Calculated properties

Pd₃Cs₂Po₄ in Fmmm by r2SCAN+rVV10 -> volume 34 Å³/atom
Rh₂PtRb₂S₄ in Fmmm by r²SCAN -> volume 24 Å³/atom
FeGdO₄ in I4₁/amd by r2SCAN+U -> volume 14 Å³/atom
ScCuCaTe₃ in Pnma by r2SCAN+rVV10 -> volume 27 Å³/atom
SnSrKCl₅ in C2/c by r2SCAN+rVV10 -> volume 33 Å³/atom
Bi₂PtPd₄ in C2/m by r²SCAN -> volume 19 Å³/atom
CrMn₇Ca₇SrO₂₁ in P1 by r2SCAN+U -> volume 12 Å³/atom
YTb₃K₄S₈ in R-3m by r2SCAN+rVV10 -> volume 26 Å³/atom
Pd₂Ni₃La in P6/mmm by r²SCAN -> volume 16 Å³/atom
Ca₅Si₇ in P-62m by r²SCAN -> volume 22 Å³/atom
NaSc(SeO3)2 in Pnma by r²SCAN -> volume 14 Å³/atom; vs measured: volume = 14.24 Å³/atom (298 K, diffraction)
LaCeGeI2 in P3m1 by r2SCAN+rVV10 -> volume 37 Å³/atom
Mg₇La₄Ge₆ in C2/m by r²SCAN -> volume 24 Å³/atom; vs measured: volume = 23.76 Å³/atom (296 K, diffraction)
CeRaAs₂ in R-3m by r2SCAN+rVV10 -> volume 32 Å³/atom
Np₂RhRbS₄ in Cmcm by r²SCAN -> volume 24 Å³/atom
Ni₉Ti₂As in P4/mmm by r²SCAN -> volume 11 Å³/atom